At the DFT-HSE06 level, F6FePb (space group R-3) (on the lattice of FeSnF6) shows a largest atomic spin magnetic moment of 4.291 μB. In experiments on unstrained NiMoO4 (C2/m), the ordered moment is 1.45 μB (for Ni, 1.5 K, neutron powder diffraction). According to r2SCAN+rVV10, wolframite-type nickel molybdate (+2.4% uniaxial strain along [100], other dimensions held) (remark: not the ground state) has a largest atomic spin magnetic moment of 1.683 μB.